Compound; Symmetry; System; Method; Volume [Å³/atom]; measured
FeCdO2; #123; -; PET-OMat-S (machine-learned potential); 12.3; -
InTl; #74; -; PET-MAD-S 1.6 (machine-learned potential); 28.3; -
zincblende CdSe; #216; -; LDA; 27.5; CdSe (P63mc): volume = 28.05 Å³/atom (diffraction)
GaIn3Te2Se2; #156; -4.5% uniaxial strain parallel to [1-100]; PBE+D3(BJ); 30.2; -
SnSiGe2; #8; -; PBE; 25.9; -
NiPdSi2; #25; -2.25% uniaxial strain parallel to [001]; PET-OMat-S (machine-learned potential); 12.9; -
Ti2NbHfO8; #47; (001) in-plane biaxial strain of +1%; r2SCAN; 11.5; -
Sn2CdMgO6; #146; (11-20) in-plane biaxial strain of -1.5%; PBE; 12.3; -
Cr3Al4C6; #166; -; PET-OMat-S (machine-learned potential); 10.2; -
ZnCa2O2Cl2; #139; -; PBEsol; 16.1; -
Li8GeO6; R-3; -0.8% biaxial strain in the (0001) plane; PBEsol; 7.9; unstrained Li8GeO6 (P63cm): volume = 9.37 Å³/atom (diffraction)
Pd2Pt2GeSi3; #6; under an applied pressure of 20 GPa; PET-OMat-S (machine-learned potential); 14.1; -